{"formula": "tetragonal CuPdLaSi2", "sg": "I-4m2, no. 119", "xc": "DFT-PBEsol", "lowest principal resistivity ρ_min at 300 K (phonon scattering only) [micro-ohm cm]": 9.87, "electrical resistivity anisotropy ratio (max/min)": 1.67, "electron-phonon resistivity at 77 K in the Ziman approximation [micro-ohm cm]": 2.08, "phonon-limited (1/ρ)(dρ/dT) at T = 300 K [% per K]": 0.37, "Drude relaxation time at 300 K [fs]": 13.1, "ħω_p (PBEsol) [eV]": 5.26}
{"formula": "orthorhombic CuSi4P3", "sg": "Pmm2, no. 25", "xc": "DFT-r2SCAN", "mass density [g/cm3]": 3.03, "E_compound − E_competing phases [meV/atom]": 18, "cohesive energy of the solid [eV per atom]": 4.28, "electronic DOS g(E_F) [per eV per atom]": 0.06}
{"formula": "CaNiGe", "sg": "P4/nmm", "xc": "DFT-r2SCAN", "mass density [g/cm3]": 4.98, "E_compound − E_competing phases [meV/atom]": 21, "cohesive energy of the solid [eV per atom]": 4.10, "electronic DOS g(E_F) [per eV per atom]": 0.69}
{"formula": "rhombohedral AgKTeO3", "sg": "R3c, no. 161", "xc": "r2SCAN+rVV10", "mass density [g/cm3]": 5.13, "E_compound − E_competing phases [meV/atom]": 118, "cohesive energy of the solid [eV per atom]": 3.64}
{"formula": "trigonal ZrGaS3", "sg": "P-3m1, no. 164", "xc": "r2SCAN+rVV10", "computed E_gap [eV]": 0.6}
{"formula": "monoclinic In4SiS4", "sg": "Cc, no. 9", "xc": "r2SCAN+rVV10", "mass density [g/cm3]": 4.48, "E_compound − E_competing phases [meV/atom]": 92, "cohesive energy of the solid [eV per atom]": 3.61}
{"formula": "orthorhombic ZnCu2SiS4", "sg": "Pmn2_1, no. 31", "xc": "DD-r2SCANH with spin-orbit coupling", "DD-r2SCANH minimum direct gap minus fundamental gap [eV]": 0.00}
{"formula": "K2HgO2", "sg": "I4/mmm", "xc": "r2SCAN+rVV10", "computed E_gap [eV]": 2.4}
{"formula": "tetragonal PbPoO3", "sg": "P4_1, no. 76", "xc": "DFT-HSE06", "computed smallest direct gap [eV]": 3.42}
{"formula": "rhombohedral Tc5ReTi2", "sg": "R-3m, no. 166", "xc": "DFT-r2SCAN", "mass density [g/cm3]": 10.99, "cohesive energy of the solid [eV per atom]": 6.32, "electronic DOS g(E_F) [per eV per atom]": 0.70}
{"formula": "SrAgBi", "sg": "P63/mmc", "experimental value": "volume = 29.10 Å³/atom (diffraction)", "xc": "DFT-r2SCAN", "volume per atom [Å³/atom]": 30}
{"formula": "hexagonal PtLi2Te", "sg": "P6_3/mmc, no. 194", "xc": "r2SCAN+rVV10", "mass density [g/cm3]": 7.58, "cohesive energy of the solid [eV per atom]": 3.62, "electronic DOS g(E_F) [per eV per atom]": 0.068}